crystal  space group  case  functional  remark  result  experimental value
MgGeBr₆  R3  two-dimensional crystal, 1L nanosheet  PBE+D3(BJ)  -  ionization potential 7.08 eV  -
MnO  R3̄m  neutral missing manganese atom, 28 atoms/cell  GGA-PBE  -  total spin moment per cell 3 μB; highest spin magnetic moment among all atomic sites 4.344 μB  -
rhombohedral MoS₂  -  two-dimensional crystal, 2L  revPBE  doubtful  ionization potential 5.39 eV  MoS2 (2H monolayer, P63/mmc): ionisation energy 6.02 eV (monolayer, UPS)
Au2P3TeI2  Pm  -  optB88-vdW  -  theoretical band-gap energy 0.00 eV  -
TiSiN₂O  P2₁  -  r²SCAN  -  unit-cell parameter a 5.586 Å; b-axis length 5.020 Å; c-axis lattice parameter 5.657 Å; angle β between the conventional lattice vectors a and c 117.6 deg  -
SnGeSe₂  Pmc2₁  two-dimensional crystal, 1L nanosheet  PET-OMat-S (machine-learned potential)  doubtful: it includes the strain energy of another functional's geometry  formation energy -0.29 eV per atom  -
Hf₃ZrO₈  P2/m  neutral missing oxygen atom (site 4 of 4), 24-atom supercell, referenced to the pure elements  GGA-PBEsol  doubtful: it includes the strain energy of another functional's geometry  defect formation energy 7.21 eV  -
rutile-type ZrO₂ (001)  P4₂/mnm  6.5 Å thin film  r²SCAN  doubtful: it includes the strain energy of another functional's geometry  specific surface energy 1.63 J m-2  ZrO2 (monoclinic, P21/c): mean surface energy 1.9 J/m² (surface enthalpy, derived from calorimetric data)
Ge₇Sn₃  Imm2  -  GFN1-xTB (tight binding)  -  average volume per atom 26.4 Å³/atom  -
IrAuAg₂  Pmm2  -  GGA-PBE  -  unit-cell parameter a 2.833 Å; b-axis length 4.806 Å; c-axis lattice parameter 4.945 Å  -
NaBiS₂  -  slab model of the (112̄0) surface, slab thickness ca. 8 Å, Miller indices {110} in the underlying cubic lattice, Sb substitution at the outermost Bi positions  LAK  -  electron affinity χ 2.82 eV  -
IrSeTe  R3  bismuth incorporated on the tellurium sublattice (site 2 of 2), 1 out of 8  GGA-PBE  -  unit-cell parameter a 8.982 Å; c-axis lattice parameter 10.90 Å; average of the 4 shortest interatomic distances from the doping site 2.759 Å; relative variation of the volume per atom 0.533 %  -
Li₂Zn₂PAs (112̄0)  R3m  4.1 Å thin film  GGA-PBE  -  mean distance to the closest neighbouring atom 2.428 Å; geometric slab thickness excluding atomic radii 2.609 Å; separation of the closest pair of atoms 2.337 Å  -
Al₄Sb₃As  P4̄3m  -  GGA-PBE  -  volumetric mass density 4.014 g/cm3; mean distance to the closest neighbouring atom 2.591 Å; unit-cell parameter a 6.098 Å; mean separation ⟨d⟩ between arsenic and its 4 closest neighbors 2.541 Å; mean separation ⟨d⟩ between antimony and its 4 closest neighbors 2.675 Å  -
NaAgO  F-43m  (110) surface, 5.9 Å film  GGA-PBE  -  ionization potential 3.71 eV  -
AlRhTa₂O₈  Imm2  -  GGA-PBEsol  -  theoretical band-gap energy 0.82 eV  -
CuPt-ordered Ga2PAs  R3m  (11-20) surface, 3.9 Å film  r²SCAN  -  theoretical direct band gap 2.217 eV  GaP0.5As0.5 (alloy, F-43m): smallest direct gap 2.04 eV (polycrystal, 1e+17 carriers per cm³, 300 K, electroreflectance)
Cd₃Ga₂GeO₈  Cm  -  MACE-MPA-0 (machine-learned potential)  -  maximum zone-centre phonon frequency ω_max of the modelled cell 686.0 cm^-1  -
thorite (ThSiO₄)  -  -  GGA-PBEsol  -  bulk modulus K 176 GPa  -
SnSiC₂  R3m  -  HSE06@PBE  -  theoretical band-gap energy 1.73 eV  -
bcc Hg (001)  -  7.6 Å thin film  r2SCAN+D3(BJ)  -  electron affinity χ 3.97 eV  -
WMoTe₄  C2/m  two-dimensional crystal, 2L  GGA-PBE  -  electron affinity χ 3.74 eV  -
ScAgP₂S₆  P3̄1c  two-dimensional crystal, 2L  r2SCAN+D3(BJ)  -  mean distance to the closest neighbouring atom 2.153 Å; thickness d from the bottommost to the topmost atom 9.801 Å; average interlayer spacing 6.460 Å  -
Li₂NiW₂O₈  P1̄  -  revPBE  -  highest spin magnetic moment among all atomic sites 1.568 μB  ordered moment 1.8 μB (for Ni, at 1.5 K, by neutron diffraction, on a powder)